DFT results

Within r²SCAN, CsCl-type SmZn is found to have an atomic volume of 23.7 Å³/atom. As measured, SmZn (Pm-3m) has a volume of 23.76 Å³/atom (diffraction). Within r²SCAN+rVV10, RbInMo2O8 (P-3, trigonal) is found to have an atomic volume of 17.2 Å³/atom. In the lab, RbInMo2O8 (P-3m1) shows a volume of 18.62 Å³/atom (diffraction). LuAgCd2Te4 (I-42m) was studied in r²SCAN+rVV10, where its atomic volume equals 35.1 Å³/atom. Within r²SCAN+rVV10, YRh3Si2 (Imma, orthorhombic) is found to have an atomic volume of 15.6 Å³/atom.